Computed values

crystal & space group & system & expt. & functional & result \\
\hline
In2Al3N5 & R-3m & - & - & r2SCAN & lattice constant a 3.031 Å; lattice constant c 37.67 Å; density 6.327 g/cm³; mean distance to the nearest neighbour 2.114 Å; shortest distance from In to its first shell of neighbours 2.276 Å; longest distance from In to its first shell of neighbours 2.277 Å \\
rocksalt MgSe & - & at 6 GPa & MgSe (rock salt, Fm-3m) at ambient pressure: density 4.2 g/cm³; MgSe (rock-salt, Fm-3m) at ambient pressure: a = 5.452 Å & r2SCAN & lattice constant a 5.326 Å; density 4.540 g/cm³; mean distance to the nearest neighbour 2.663 Å; shortest distance from Se to its first shell of neighbours 2.663 Å; longest distance from Se to its first shell of neighbours 2.663 Å; change in volume -7.363 % \\
GaPSSe$_3$ & P1, triclinic & - & - & r2SCAN & lattice constant a 5.767 Å; lattice constant b 5.861 Å; lattice constant c 6.112 Å; density 3.960 g/cm³; mean distance to the nearest neighbour 2.180 Å \\
TaPO5 & P4/nmm & at 10 GPa & - & r2SCAN & lattice constant a 6.353 Å; lattice constant c 3.897 Å; density 6.164 g/cm³; mean distance to the nearest neighbour 1.603 Å; shortest distance from O to its first shell of neighbours 1.516 Å; longest distance from O to its first shell of neighbours 1.819 Å \\
Mo$_3$W$_5$ & P$\bar{4}$m2, tetragonal & - & - & r2SCAN & lattice constant a 5.052 Å; lattice constant c 5.028 Å; density 15.62 g/cm³; mean distance to the nearest neighbour 2.594 Å \\
MgTi$_5$ & P$\bar{6}$m2, hexagonal & - & - & r2SCAN & lattice constant a 2.955 Å; lattice constant c 14.29 Å; density 4.050 g/cm³; mean distance to the nearest neighbour 2.842 Å; shortest distance from Mg to its first shell of neighbours 2.955 Å; longest distance from Mg to its first shell of neighbours 3.103 Å \\
CNTiV & R3m, rhombohedral & - & - & r2SCAN & lattice constant a 2.963 Å; lattice constant c 14.60 Å; density 5.601 g/cm³; mean distance to the nearest neighbour 2.082 Å; shortest distance from C to its first shell of neighbours 2.057 Å; longest distance from C to its first shell of neighbours 2.106 Å \\
F$_6$InZn & R$\bar{3}$, rhombohedral & - & - & r2SCAN & lattice constant a 5.166 Å; lattice constant c 13.89 Å; density 4.566 g/cm³; mean distance to the nearest neighbour 1.948 Å; shortest distance from Zn to its first shell of neighbours 1.931 Å; longest distance from Zn to its first shell of neighbours 1.931 Å \\
Ni2GeO4 & Fd-3m & at 4 GPa & Ni2GeO4 (spinel, Fd-3m) at ambient pressure: a = 8.2 Å & HSE06 & lattice constant a 8.179 Å; density 6.167 g/cm³; mean distance to the nearest neighbour 1.848 Å; shortest distance from Ni to its first shell of neighbours 2.046 Å; longest distance from Ni to its first shell of neighbours 2.046 Å; change in volume -1.842 % \\
Cu$_2$SnTe$_3$ & Imm2, orthorhombic & -1.6% (001) biaxial strain & Cu2SnTe3 (Imm2): a = 4.274, b = 12.833 Å (powder XRD, on the paper's own axes); unstrained Cu2SnTe3 (cubic, F-43m): density 6.23 g/cm³ & r2SCAN & lattice constant a 4.292 Å; lattice constant b 12.78 Å; lattice constant c 6.195 Å; density 6.144 g/cm³; mean distance to the nearest neighbour 2.598 Å; shortest distance from Te to its first shell of neighbours 2.559 Å \\
As$_3$B$_4$GaPSb & P1, triclinic & ε_[100] = -1.6%, uniaxial & - & r2SCAN & lattice constant a 4.942 Å; lattice constant b 6.105 Å; lattice constant c 6.119 Å; density 5.257 g/cm³; mean distance to the nearest neighbour 2.083 Å; shortest distance from B to its first shell of neighbours 1.982 Å \\
CdMgSSe & P3m1, trigonal & at 6 GPa & - & PBEsol & lattice constant a 4.051 Å; lattice constant c 6.532 Å; density 4.432 g/cm³; mean distance to the nearest neighbour 2.422 Å; shortest distance from S to its first shell of neighbours 2.374 Å; longest distance from S to its first shell of neighbours 2.468 Å \\
InN$_2$Sc & P3m1, trigonal & at 12 GPa & - & r2SCAN & lattice constant a 3.665 Å; lattice constant c 4.559 Å; density 5.879 g/cm³; mean distance to the nearest neighbour 2.116 Å; shortest distance from In to its first shell of neighbours 2.116 Å; longest distance from In to its first shell of neighbours 2.279 Å \\
PtS$_6$SnTi & R3, rhombohedral & -1.2% (0001) biaxial strain & - & r2SCAN+D3(BJ) & lattice constant a 6.051 Å; lattice constant c 17.48 Å; density 4.979 g/cm³; mean distance to the nearest neighbour 2.406 Å; shortest distance from S to its first shell of neighbours 2.387 Å; longest distance from S to its first shell of neighbours 2.568 Å \\
As$_4$In$_6$PSb & P3m1, trigonal & - & - & r2SCAN & lattice constant a 4.336 Å; lattice constant c 21.46 Å; density 5.424 g/cm³; mean distance to the nearest neighbour 2.644 Å \\
Ca$_6$S$_5$Se & C2/m, monoclinic & ε_[100] = -2%, uniaxial & - & r2SCAN & lattice constant a 6.886 Å; lattice constant b 12.22 Å; lattice constant c 7.056 Å; density 2.843 g/cm³; mean distance to the nearest neighbour 2.827 Å; shortest distance from Ca to its first shell of neighbours 2.796 Å \\
SZr & P4/nmm, tetragonal & +2% (001) biaxial strain & unstrained SZr (P4/nmm): a = 3.55, c = 6.31 Å (diffraction) & r2SCAN & lattice constant a 3.672 Å; lattice constant c 5.474 Å; density 5.547 g/cm³; mean distance to the nearest neighbour 2.655 Å; shortest distance from S to its first shell of neighbours 2.655 Å; longest distance from S to its first shell of neighbours 2.819 Å \\
Ba3Ti2O7 & Fmm2 & - & - & r2SCAN & lattice constant a 5.695 Å; lattice constant b 21.24 Å; lattice constant c 5.712 Å; density 5.957 g/cm³; mean distance to the nearest neighbour 2.123 Å; shortest distance from Ba to its first shell of neighbours 2.738 Å \\
GaInSeTe & P3m1, trigonal & -1.5% (0001) biaxial strain & - & r2SCAN+D3(BJ) & lattice constant a 3.979 Å; lattice constant c 17.16 Å; density 5.518 g/cm³; mean distance to the nearest neighbour 2.616 Å; shortest distance from Se to its first shell of neighbours 2.535 Å; longest distance from Se to its first shell of neighbours 2.635 Å \\
Co$_2$GaGe & Fm$\bar{3}$m, cubic & - & - & r2SCAN & lattice constant a 5.734 Å; density 9.166 g/cm³; mean distance to the nearest neighbour 2.483 Å \\
tetragonal KNbO$_3$ & - & ε_[001] = -2%, uniaxial & unstrained KNbO3 (Amm2): density 4630 kg/m³ (single crystal); unstrained KNbO3 (tetragonal, P4mm): a = 3.997, c = 4.064 Å (phase above 224 C) & r2SCAN & lattice constant a 3.989 Å; lattice constant c 4.025 Å; density 4.667 g/cm³; mean distance to the nearest neighbour 2.102 Å; shortest distance from Nb to its first shell of neighbours 1.866 Å; longest distance from Nb to its first shell of neighbours 2.159 Å \\
BiMg$_2$P$_3$Si$_2$ & C2, monoclinic & - & - & r2SCAN & lattice constant a 11.97 Å; lattice constant b 5.852 Å; lattice constant c 6.019 Å; density 3.629 g/cm³; mean distance to the nearest neighbour 2.374 Å; β of the conventional cell 118.0 ° \\
δ-Sb$_2$Te & - & - & a = 4.272, c = 17.633 Å & r2SCAN+D3(BJ) & lattice constant a 4.307 Å; lattice constant c 17.77 Å; density 6.478 g/cm³; mean distance to the nearest neighbour 2.981 Å; shortest distance from Te to its first shell of neighbours 3.004 Å; longest distance from Te to its first shell of neighbours 3.165 Å \\
SeZn & R3m, rhombohedral & -1% (0001) biaxial strain & unstrained SeZn (F-43m): density 5.27 g/cm³ (300 K) & HSE06 & lattice constant a 3.988 Å; lattice constant c 39.80 Å; density 5.246 g/cm³; mean distance to the nearest neighbour 2.454 Å; shortest distance from Se to its first shell of neighbours 2.453 Å; longest distance from Se to its first shell of neighbours 2.470 Å \\
IrAg7 & Fm-3m & - & - & r2SCAN & lattice constant a 8.120 Å; density 11.75 g/cm³; mean distance to the nearest neighbour 2.871 Å; shortest distance from Ir to its first shell of neighbours 2.871 Å; longest distance from Ir to its first shell of neighbours 2.871 Å \\
hexagonal Li$_3$P & P6$_3$/mmc, hexagonal & - & a = 4.273, c = 7.594 Å (Na3As type), density 1.43 g/cm³ (Na3As type, 298 K) & HSE06 & lattice constant a 4.205 Å; lattice constant c 7.517 Å; density 1.494 g/cm³; mean distance to the nearest neighbour 2.457 Å; mean distance from P to its 11 nearest neighbours 2.607 Å \\
AuCIrY$_2$ & P4/mmm, tetragonal & - & - & r2SCAN & lattice constant a 5.009 Å; lattice constant c 3.833 Å; density 9.996 g/cm³; mean distance to the nearest neighbour 2.399 Å \\
AlGa$_2$InSb$_4$ & C2/m, monoclinic & - & - & r2SCAN & lattice constant a 15.55 Å; lattice constant b 4.083 Å; lattice constant c 7.050 Å; density 6.390 g/cm³; mean distance to the nearest neighbour 2.891 Å; β of the conventional cell 116.8 ° \\
RbYIn2F6 & R3 & at 1.5 GPa & - & PBEsol & lattice constant a 6.632 Å; lattice constant c 14.91 Å; density 4.542 g/cm³; mean distance to the nearest neighbour 2.296 Å; shortest distance from F to its first shell of neighbours 2.135 Å; longest distance from F to its first shell of neighbours 2.438 Å \\
IrNaSe$_2$ & R$\bar{3}$m, rhombohedral & - & - & HSE06 & lattice constant a 3.793 Å; lattice constant c 19.74 Å; density 7.557 g/cm³; mean distance to the nearest neighbour 2.635 Å; mean distance from Se to its 3 nearest neighbours 2.510 Å \\
SrLaAu2P2 & P-3m1 & -2.4% uniaxial strain along [11-20] & - & r2SCAN & lattice constant a 4.298 Å; lattice constant c 8.638 Å; density 8.341 g/cm³; mean distance to the nearest neighbour 2.715 Å; shortest distance from La to its first shell of neighbours 3.189 Å; longest distance from La to its first shell of neighbours 3.316 Å \\
AsIn$_4$Sb$_3$ & Pmm2, orthorhombic & +1% (001) biaxial strain & - & r2SCAN & lattice constant a 4.604 Å; lattice constant b 9.228 Å; lattice constant c 6.357 Å; density 5.530 g/cm³; mean distance to the nearest neighbour 2.756 Å; shortest distance from Sb to its first shell of neighbours 2.827 Å \\